First-principles data

According to DFT (PBE), hexagonal CoRu3 (P-6m2) (with the lattice vectors of CoCu3) (remark: doubtful) has a largest on-site spin moment of 0.001 μ_B.
According to r2SCAN meta-GGA, cubic MgMnFe4O8 (F-43m) has a largest on-site spin moment of 4.270 μ_B.
According to DFT (PBEsol), trigonal EuCd2As2 (P-3m1) (with the lattice vectors of BaCd2As2) has a largest on-site spin moment of 6.625 μ_B.
According to PBE+U, triclinic MnCu2V2O8 (P-1) has a largest on-site spin moment of 4.510 μ_B.
According to DFT (PBE), VWO5 (Pmn21) (on the lattice of SnWO5) has a largest on-site spin moment of 0.915 μ_B.
At the r2SCAN meta-GGA level, orthorhombic CuMnVO4 (Cmcm) shows a largest on-site spin moment of 4.490 μ_B.
At the PBE+U level, cubic Eu3Mg3Sb4 (I-43d) shows a largest on-site spin moment of 6.760 μ_B.
According to PBE+U, orthorhombic RbK2Mn2O4 (Cmcm) has a largest on-site spin moment of 3.700 μ_B.
According to DFT-LDA, Ag2MnSnS4 (I-42m) has a largest on-site spin moment of 3.756 μ_B.
According to DFT (PBE), TiFeO3 (R3c) (+1% biaxial strain in the (0001) plane) has a largest on-site spin moment of 3.454 μ_B, a total energy per atom referenced to zero strain of 1.545 meV/atom and a mean biaxial stress (tension positive) of 2.743 GPa. Measurements on unstrained TiFeO3 (R-3) find an ordered moment of 4 μB (for Fe, approximate, neutron diffraction).
According to DFT (PBEsol), tetragonal FeNbO4 (I-4m2) (remark: not the ground state) has a largest on-site spin moment of 3.749 μ_B.
At the DFT-LDA level, CoSb2O4 (P42/mbc) shows a largest on-site spin moment of 2.450 μ_B. When it is measured, the ordered moment is 3.73 μB (for Co).
According to PBE+U, CuFeW2O8 (C2/c) has a largest on-site spin moment of 3.800 μ_B.
At the DFT (PBE) level, L10 FePd (P4/mmm) (spins alternating (110) planes) shows a largest on-site spin moment of 2.673 μ_B. Measurements on FePd (P4/mmm) find an ordered moment of 3.01 μB (for Fe, extrapolated from room temperature to 0 K, by neutron diffraction).
At the DFT (PBEsol) level, orthorhombic CdMnZnSe3 (Imm2) (remark: not the ground state) shows a largest on-site spin moment of 4.252 μ_B.
At the DFT (PBE) level, orthorhombic ScNiB4 (Pbam) shows a largest on-site spin moment of 0.000 μ_B.